First-principles data

Sr2MnRuO6 (space group I4/m, #87), double counting: following, bands: pbesol, kelvin: 300 by PBEsol+DMFT at 300 K -> change in resistivity ρ on lowering the assumed scattering rate from Γ to Γ/10 17 %, paramagnetic DMFT electronic thermal conductivity at 300 K 0.6 W m⁻¹ K⁻¹
NiAuGe2 (space group P-3m1, #164), (10-11) surface plane, ISPIN = 1 by r²SCAN -> workfunction 4.6 eV
wurtz-kesterite copper zinc tin sulfide by r²SCAN -> κph,a (300 K, r2SCAN BTE) 8.90 W m⁻¹ K⁻¹, component of the lattice thermal conductivity tensor along b at 300 K (DFT-r2SCAN, BTE) 8.20 W m⁻¹ K⁻¹, lattice thermal conductivity κL in the c direction at 300 K from the phonon BTE with the r2SCAN functional 8.50 W m⁻¹ K⁻¹, mean free path above which phonons carry half of the heat at 300 K (Boltzmann transport, r²SCAN) 187.7 nm, isotopically pure average lattice thermal conductivity at 300 K (r2SCAN, BTE) 8.46 W m⁻¹ K⁻¹, fractional four-phonon contribution to the inverse lifetime of heat-carrying phonons at 300 K from Boltzmann transport theory at the r2SCAN level 17.0 % [measured: Cu2ZnSnS4 (I-4): thermal conductivity = 5.1 W/(m K) (single crystal, 295 K, 3-omega method), thermal conductivity = 4.72 W/(m K) (300 K)]
Pb2WO5 (space group C2/m), (110) surface by r²SCAN -> specific surface energy 0.3 J m⁻²
alpha-gallia (space group R-3c, #167) by r²SCAN -> density ρ 6.46 g cm⁻³, E_compound − E_competing phases 18 meV atom⁻¹, atomisation energy per atom 4.91 eV/atom [measured: density = 6.44 g/cm³ (alpha); Ga2O3 (C2/m): cohesive energy = 4.94 eV per atom (heats of formation)]
LiNpRh2 (space group Fm-3m, #225) by r²SCAN -> V/N 16 A^3/atom
NaCu(SO4)F (space group C2/c, #15) by r²SCAN+U+rVV10 -> shear modulus G 28 GPa, elastic modulus 73 GPa
silicon monotelluride (space group Cmc2_1, #36) by strained cells' stresses (r²SCAN+rVV10) -> P-wave modulus M as provided to AMSET 53 GPa
NbIrGe (space group Pnma, #62) by GGA-PBEsol -> density ρ 12.89 g cm⁻³, E_compound − E_competing phases 34 meV atom⁻¹, density of states at the Fermi level 0.23 per eV per atom
TaV2C (space group P4/nmm, #129) by r²SCAN -> density ρ 9.72 g cm⁻³, E_compound − E_competing phases 73 meV atom⁻¹, atomisation energy per atom 6.65 eV/atom, density of states at the Fermi level 0.56 per eV per atom
half-Heusler ScNiBi (space group F-43m) by r²SCAN+rVV10 -> V/N 20 A^3/atom
LiMnVO4 (space group Cmcm, #63), (021) surface plane by r²SCAN+U -> specific surface energy 0.7 J m⁻²
CdGaSbS (space group R3m, #160) by r²SCAN -> enthalpy of formation -0.5 eV/atom
Ca4RuO6 (space group R-3c), temperature: 300, mass of: Ca, mass: 137.3 by Boltzmann equation in r²SCAN, with Ca's mass set to 137.3 -> average phonon linewidth-to-frequency ratio at 300 K from the r2SCAN Boltzmann transport equation with the mass of one element modified 2.60 %, relative coherence contribution to the lattice thermal conductivity at 300 K (BTE, r2SCAN, one element's mass changed) 10.00 %, 4-phonon to total scattering rate ratio τ_4ph⁻¹/τ_tot⁻¹ for heat-carrying modes with one element's mass rescaled (phonon BTE, r2SCAN, 300 K) 5.0 %, phonon mean free path at 50% cumulative lattice thermal conductivity at 300 K (BTE, r2SCAN, one element's mass changed) 30.1 nm
ThAu2Si2 (space group I4/mmm, #139) by r²SCAN -> principal plasma energy ratio ħω_p,mid/ħω_p,max 1, flat-surface absorptance averaged over the solar spectrum 44 %, luminous transmittance in daylight (10 nm film) 18 %, −ε1/ε2 at 633 nm 0.00, reflectivity at 633 nm 53 %, absolute reflectance anisotropy between polarizations at 633 nm 3 points
Zr3Se (space group P4_2/n, #86) by r²SCAN+D4 -> shear modulus G 55 GPa, elastic modulus 143 GPa
Sb3AsS6 (space group Pmc2_1, #26) by r²SCAN -> calculated EP at the smallest direct gap 0.15 eV
PbZrO4 (space group P2/c, #13) by r²SCAN+rVV10 -> incompressibility 146 GPa
SrLaBi (space group I4/mmm) by r²SCAN, with independent particles -> thin-film extinction coefficient (k) at λ = 193 nm 1.83, n_film(193 nm) 1.05, thickness for OD 3 at 193 nm 61 nm
In2PbTe (space group I-42d, #122) by Boltzmann equation in r²SCAN+rVV10 (remark: without scattering by electrons; metallic, and in good metals electrons carry most of the heat; the lattice part leaves out scattering by electrons, so may be too high) -> κL anisotropy (max/min) at 300 K from the r²SCAN phonon BTE 1.19, smallest principal value of the lattice thermal conductivity tensor at 300 K from the Boltzmann transport equation with r²SCAN 1.05 W m⁻¹ K⁻¹, mean phonon thermal conductivity κph at 300 K calculated using r2SCAN with van der Waals corrections 1.19 W m⁻¹ K⁻¹
CuIn2PSe2 (space group I-4m2, #119), temperature: 300, mass of: Se, mass: 127.6 by Boltzmann equation in r²SCAN+rVV10, with Se's mass set to 127.6 -> r2SCAN Boltzmann-transport lattice thermal conductivity κ_lat at 300 K, averaged over x, y and z, with the mass of one element artificially changed 7.11 W m⁻¹ K⁻¹, lattice thermal conductivity along the most conductive direction at 300 K (BTE, r2SCAN, atomic mass of one element changed) 8.26 W m⁻¹ K⁻¹, lattice thermal conductivity along the least conductive direction at 300 K (BTE, r2SCAN, one element's atomic mass modified) 4.82 W m⁻¹ K⁻¹, lattice thermal conductivity anisotropy κ_max/κ_min at 300 K with one element's mass changed (BTE, r2SCAN) 1.72, r2SCAN BTE isotope-pure κph at T = 300 K, averaged over directions, with one element assigned a different mass 7.21 W m⁻¹ K⁻¹, average phonon linewidth-to-frequency ratio at 300 K from the r2SCAN Boltzmann transport equation with the mass of one element modified 1.45 %
silver metagermanate (space group P2_12_12_1, #19) by Boltzmann equation in r²SCAN -> off-diagonal share of the lattice thermal conductivity at 300 K from r2SCAN Boltzmann transport 27.75 %, maximum-to-minimum directional phonon thermal conductivity ratio at 300 K from the r²SCAN functional 1.37, κ_lat along the lowest-conductivity axis (T = 300 K, r²SCAN) 1.15 W m⁻¹ K⁻¹, r2SCAN average phonon linewidth-to-frequency ratio at 300 K 4.2 %, average lattice thermal conductivity at 300 K from the Boltzmann transport equation with r2SCAN 1.37 W m⁻¹ K⁻¹
Sc2MoGe2 (space group P4/mbm, #127), ISPIN = 1 by r²SCAN -> incompressibility 126 GPa
Sc6TeO12 (space group R-3, #148) by r²SCAN, of the electrons alone, at long wavelengths -> birefringence Δn 0.039, refractive index 2.084